Within MACE-MPA-0 (machine-learned potential), Ag1 Ba1 In1 Pd1 [R3m] is found to have a modulus of rigidity (Hill average) of 16.74 GPa, a Hill-averaged Young's modulus of 43.34 GPa, a single-crystal elastic constant C11 of 78.95 GPa, a single-crystal elastic constant C12 of 38.16 GPa, a single-crystal elastic constant C13 of 14.35 GPa and a single-crystal elastic constant C33 of 46.23 GPa. Ga2 Ir1 Ru1 [P4/mmm] was studied in DFT-r2SCAN, where its E_f equals -0.5 eV/atom. HfAsSb [P4/nmm] was studied in TPSS (remark: doubtful: it includes the strain energy of another functional's geometry), where its E_f equals -0.5 eV/atom. Au1 Br1 O2 Sr2 [R3̄m] was studied in DFT-HSE06, where its computed lowest direct bandgap equals 3.850 eV. Within DD-r²SCANH+SOC, tetragonal hafnium dioxide (-1% [110] uniaxial strain) is found to have a computed band-gap energy of 7.1 eV. In experiments on unstrained HfO2 (monoclinic, P21/c), the band gap is 5.7 eV. Within DFT-PBEsol, strontium zinc oxide [R3̄m] (at 3 gigapascals) is found to have a frequency of the lowest Γ-point optical mode (negative values denote imaginary frequencies) of 118.1 cm-1. Within PET-OMAD-S (machine-learned potential), ordered Si₀.₁Ge₀.₉ [I4̄m2] (+0.8% [110] uniaxial strain) is found to have a volume of 23 Å^3/atom. Within WC, HfV2C2 [Immm] is found to have a near-Fermi-level density of states (DOS, window half-width ≈ 0.4 eV) of 0.393 states/eV per atom. 1T-vanadium diselenide [P3̄m1] (under biaxial strain of +0.8% in the (0001) plane) was studied in DFT (LDA), where its near-Fermi-level density of states (DOS, window half-width ≈ 0.2 eV) equals 0.825 states/eV per atom, its average Fermi velocity equals 2.626 10⁵ m/s, its electron spin polarization in an energy window around EF equals 0.94 %, its highest spin moment of any atom equals 0.364 μ_B, its strain energy equals 1.034 meV/atom and its mean in-plane stress (negative in compression) equals 1.313 GPa. C1 N1 Zr8 [Fm3̄m] was studied in SevenNet-l3i5 (machine-learned potential), where its E_f equals -0.5 eV/atom. Within GW (G0W0@PBEsol), CuPt-ordered InAlP2 [R3m] (at 6 GPa) is found to have a computed band-gap energy of 1.8 eV. When Al0.5In0.5P (alloy, F-43m) is measured, the smallest direct gap is 2.69 eV (film, 5 K). Within r²SCAN+D3(BJ)+SOC, Pt2 Se6 Sn1 [P3̄m1] (under biaxial strain of +1.5% in the (0001) plane) is found to have a volume of 23 Å^3/atom.